{"compound": "tetragonal WO3 (tungstic oxide)", "space_group": "P4/nmm, tetragonal", "system": "shear strain of +3% between the [001] and [110] directions", "method": "WC", "remark": "doubtful", "m_e* [m0]": 0.24, "experiment": "unstrained WO3 (P21/c): electron mass = 0.9 m_e (298 K, approximate value)"}
{"compound": "trigonal NaLiSO", "space_group": "P3m1, trigonal", "method": "AM05", "m_e* [m0]": 0.58}
{"compound": "tetragonal Sr2ZrTiO6", "space_group": "P4/mmm, tetragonal", "method": "PBEsol", "remark": "doubtful", "m_e* [m0]": 0.65}
{"compound": "tetragonal TaSbO5", "space_group": "I4mm, tetragonal", "method": "PW91", "m_e* [m0]": 0.82}
{"compound": "rhombohedral Al2O3 (aluminium oxide)", "space_group": "R-3, rhombohedral", "method": "LDA", "m_e* [m0]": 0.40}
{"compound": "cubic NaBaZrBiO6", "space_group": "F-43m, cubic", "system": "+2.4% (001) biaxial strain, out-of-plane dimension fixed", "method": "PBE", "remark": "doubtful", "m_e* [m0]": 0.33}
{"compound": "trigonal GaAlSb2", "space_group": "P3m1, trigonal", "system": "uniaxial strain ε = -0.75% along [11-20]", "method": "PBEsol", "remark": "doubtful: the gap is so narrow that the bands may be inverted", "m_e* [m0]": 0.04}
{"compound": "rhombohedral TiSi6C7", "space_group": "R3m, rhombohedral", "system": "uniaxial strain ε = -0.75% along [0001]", "method": "PBEsol", "m_e* [m0]": 1.06}
{"compound": "trigonal AgInPCl", "space_group": "P3m1, trigonal", "method": "LAK", "m_e* [m0]": 0.17}
{"compound": "monoclinic Li4Nb3Mn3Te2O16", "space_group": "Cm, monoclinic", "system": "uniaxial strain ε = +2.4% along [010]", "method": "r²SCAN", "remark": "not the ground state", "m_e* [m0]": 2.33}
{"compound": "rock-salt BaSe", "space_group": "Fm-3m", "method": "AM05", "m_e* [m0]": 0.41}
{"compound": "tetragonal Pb2TiHfO6", "space_group": "P4/mmm, tetragonal", "method": "r²SCAN", "remark": "doubtful", "m_e* [m0]": 0.88}
{"compound": "Hf3SnO8", "space_group": "P-43m", "method": "LDA", "m_e* [m0]": 0.84}
{"compound": "Cd2ZnTe3", "space_group": "I-4m2", "method": "PBE+D3(BJ)", "m_e* [m0]": 0.07}
{"compound": "kieserite-type H2CoSeO5", "method": "PBE", "remark": "doubtful", "m_e* [m0]": 3.20}
{"compound": "thenardite (anhydrous sodium sulfate)", "system": "ε_biax = +4.5% in the (001) plane", "method": "RPBE", "m_e* [m0]": 0.54}
{"compound": "MoSeTe", "space_group": "P-6m2", "method": "PBE", "m_e* [m0]": 0.71}
{"compound": "GaAlO3", "space_group": "Cm", "system": "+2.25% biaxial strain in the (001) plane, other dimensions held", "method": "PBEsol", "m_e* [m0]": 0.30}
{"compound": "monoclinic HfGeO4 (hafnium germanate)", "space_group": "Pc, monoclinic", "method": "PBEsol", "m_e* [m0]": 0.55}
{"compound": "monoclinic NaBS2 (sodium metathioborate)", "space_group": "P2_1/c, monoclinic", "method": "PBE+D3", "remark": "doubtful", "m_e* [m0]": 1.01}
{"compound": "tetragonal BaSrZr2O6", "space_group": "P4/mmm, tetragonal", "system": "uniaxial strain ε = -0.8% along [100]", "method": "PBEsol", "m_e* [m0]": 0.49}
{"compound": "orthorhombic BaSrTi2O6 (BST 50/50)", "space_group": "Amm2, orthorhombic", "method": "PBEsol", "m_e* [m0]": 0.63}
{"compound": "trigonal ZnS (zinc(II) sulfide)", "space_group": "P3m1, trigonal", "method": "PBEsol", "m_e* [m0]": 0.17, "experiment": "ZnS (F-43m): electron mass = 0.2 m_e (infrared cyclotron resonance in pulsed fields)"}
{"compound": "B1 magnesium sulphide", "method": "RPBE", "m_e* [m0]": 0.35}
{"compound": "trigonal Sn2Cd4Se3Te3", "space_group": "P3m1, trigonal", "method": "PBEsol", "remark": "doubtful", "m_e* [m0]": 0.19}
{"compound": "monoclinic LiAsF4", "space_group": "C2/m, monoclinic", "method": "PBE+D3(BJ)", "remark": "doubtful", "m_e* [m0]": 1.27}
{"compound": "hexagonal TiSiC2", "space_group": "P6_3mc, hexagonal", "system": "shear strain of +3.38% between the [1-100] and [0001] directions", "method": "PBEsol", "m_e* [m0]": 0.37}
{"compound": "triclinic K2Li8NbVO10", "space_group": "P1, triclinic", "method": "PBEsol", "remark": "doubtful", "m_e* [m0]": 8.75}
{"compound": "B4 magnesium selenide", "system": "shear strain of +1.8% between the [0001] and [11-20] directions", "method": "PBEsol", "m_e* [m0]": 0.19}
{"compound": "monoclinic Sc5AlN6", "space_group": "C2/m, monoclinic", "system": "uniaxial strain ε = -0.5% along [100]", "method": "PBE", "remark": "doubtful: the gap is so narrow that the bands may be inverted", "m_e* [m0]": 0.22}
{"compound": "PbGeO2", "space_group": "Pnma", "system": "on the lattice of CdGeO2", "method": "rev-vdW-DF2", "m_e* [m0]": 0.40}
{"compound": "trigonal Cd2SSe", "space_group": "P3m1, trigonal", "method": "PBEsol", "m_e* [m0]": 0.08}